DFT results

We ran PET-MAD-S 1.6 (machine-learned potential) on YRuB [P6̄2m, #189] and found that its heat of formation is -0.33 eV atom⁻¹. When Co₃NiC₂ [Pm, #6] (+1.2% biaxial strain in the (001) plane) is calculated with DFT-PBEsol, the cell volume per atom is 9.0 Å³/atom. When Ta₆AuPd [Pm3̄, #200] is calculated with SevenNet-l3i5 (machine-learned potential), the B0 is 204 GPa. We ran r2SCAN+rVV10 on TaWS₃Te [P3m1, #156] (remark: doubtful: it includes the strain energy of another functional's geometry) and found that its heat of formation is -0.86 eV atom⁻¹. We ran AM05 on TiAl (titanium aluminide) [P6̄m2, #187] (at 12 GPa) and found that its density of states within about 0.2 eV of the Fermi energy is 1.133 states/eV per atom and its average Fermi velocity is 3.182 10⁵ m/s. When ReMoO₆ [P4/mmm, #123] (at 2.5 GPa) is calculated with DFT-PBEsol, the a-axis length is 3.763 Å, the lattice parameter c is 7.536 Å, the density is 5.884 g/cm³, the mean nearest-neighbour distance is 1.873 Å and the avg. NN distance at the Re site (6 neighbors) is 1.874 Å. We ran DFT-PBE on NbP [I41md] and found that its elastic stiffness coefficient c44 is 105.8 GPa, its Poisson's ratio νH in the Hill approximation is 0.257, its longitudinal sound velocity vl (polycrystalline) is 7.202 km/s, its transverse elastic wave velocity in the polycrystal is 4.119 km/s and its Debye temperature from elastic constants is 540.9 K. Experimentally, it has a C44 of 109 GPa (tetragonal non-centrosymmetric, single crystal, 77 K, ultrasound pulse-echo). When ZrVN₂ [R3̄m, #166] is calculated with DFT (r2SCAN), the density of states within about 0.2 eV of the Fermi energy is 0.467 states/eV per atom and the average Fermi velocity is 4.530 10⁵ m/s. When Sc3Ga3AlN7 [Cm] is calculated with DFT-PBEsol, the cell volume per atom is 10.1 Å³/atom. We ran DFT-PBEsol on Ge₂Si [C2/m, #12] (+1% biaxial strain in the (010) plane) and found that its cell volume per atom is 22.3 Å³/atom. When Sc₃Al₂InN₆ [C2/m, #12] is calculated with DFT-PBEsol, the shortest N–neighbor distance in the first coordination shell is 2.019 Å and the longest N bond length in the first coordination shell is 2.357 Å. When Si₂CGe [P3m1, #156] is calculated with GFN1-xTB (tight binding), the density of states within about 0.2 eV of the Fermi energy is 0.158 states/eV per atom and the average Fermi velocity is 2.897 10⁵ m/s. When Cu₂GaAlO₄ [P3̄m1, #164] (+3.6% biaxial strain in the (10-10) plane, other dimensions held) is calculated with DFT-PBEsol, the strain energy per atom is 38.16 meV per atom and the mean biaxial stress (tension positive) is 14.88 GPa. We ran r2SCAN+D3(BJ)-ATM on ordered In₀.₇₅Al₀.₂₅P [P4̄3m, #215] (+2.4% biaxial strain in the (001) plane) and found that its εs is 11.9. When MgZnSiO₄ [I2₁2₁2₁, #24] (+0.5% uniaxial strain along [010]) is calculated with MACE-MPA-0 (machine-learned potential), the cell volume per atom is 11.8 Å³/atom. When CaCu5-type LaCo₅ (-0.5% uniaxial strain along [1-100]) is calculated with DFT-PBEsol, the a-axis length is 4.930 Å, the lattice parameter c is 3.941 Å, the density is 8.647 g/cm³, the mean nearest-neighbour distance is 2.499 Å, the shortest Co–neighbor distance in the first coordination shell is 2.425 Å and the longest Co bond length in the first coordination shell is 2.479 Å. In experiments on unstrained LaCo5 (CaCu5 type, P6/mmm), the density is 7.983 g/cm³ (X-ray density). In experiments on unstrained LaCo5 (P6/mmm), a = 5.109, c = 3.967 Å (293 K, time-of-flight neutron powder diffraction). We ran DFT-PBE on MgZn₂S₂Se [P3m1, #156] (at 3 GPa) and found that its ΔV/V is -4.427 %. We ran PBE+D3(BJ) on ordered MoS₀.₇₅Te₁.₂₅ [Pm, #6] (+3% biaxial strain in the (001) plane) and found that its strain energy per atom is 20.94 meV per atom and its mean biaxial stress (tension positive) is 5.068 GPa. When corundum V2O3 [R-3c] (-1% biaxial strain in the (10-10) plane) is calculated with DFT-PBEsol, the cell volume per atom is 9.3 Å³/atom. As measured, unstrained V2O3 (R-3c) has a volume of 9.88 Å³/atom (diffraction). We ran MACE-MPA-0 (machine-learned potential) on PbCa₃O₄ [C2/m, #12] and found that its cell volume per atom is 15.3 Å³/atom. We ran DFT-PBEsol on NaBa4Bi3O [I4/mcm] (+3% uniaxial strain along [001], other dimensions held) and found that its strain energy per atom is 4.686 meV per atom and its uniaxial normal stress (compression negative) is 1.463 GPa. We ran DFT-PBEsol on ordered In₀.₆₂₅Sc₀.₃₇₅N [P4̄2m, #111] and found that its electron effective mass is 0.25 m_0. We ran r2SCAN+D4 on a sheet of Sb2Se3 and found that its E_vac − E_VBM is 5.58 eV. We ran DFT-PBE on SnSiGe2 [Pmm2] (at 4 GPa) and found that its lowest zone-center optical phonon frequency (negative if imaginary) is 53.96 cm-1. We ran DFT-PBEsol on C54 titanium digermanide (+1.5% uniaxial strain along [010], other dimensions held) and found that its mean nearest-neighbour distance is 2.612 Å, its shortest Ge–neighbor distance in the first coordination shell is 2.612 Å and its longest Ge bond length in the first coordination shell is 2.915 Å. When RuPdNi2Ge4 [Pm] is calculated with MACE-MPA-0 (machine-learned potential), the B0 is 127 GPa. We ran PBE0@PBE on CuAu-ordered Al₀.₅Ga₀.₅N [P4̄m2, #115] and found that its theoretical minimum direct energy gap is 4.818 eV. When β-tetraphosphorus pentasulfide (at 1 GPa) is calculated with PBEsol+D3(BJ), the theoretical electronic band gap is 2.03 eV. We ran revPBE on KY3S3TeSe [P-6] and found that its electron effective mass is 0.65 m_0. We ran MACE-MPA-0 (machine-learned potential) on Ag₂MnSnS₄ [I4̄2m, #121] (remark: without LO-TO splitting) and found that its highest phonon wavenumber at q = 0 (without LO–TO splitting) is 298 cm-1. When CdZnPBr [R3m, #160] is calculated with rev-vdW-DF2, the theoretical electronic band gap is 0.00 eV. We ran DFT-PBEsol on ScGa₂AlO₆ [R3, #146] and found that its cell volume per atom is 9.8 Å³/atom.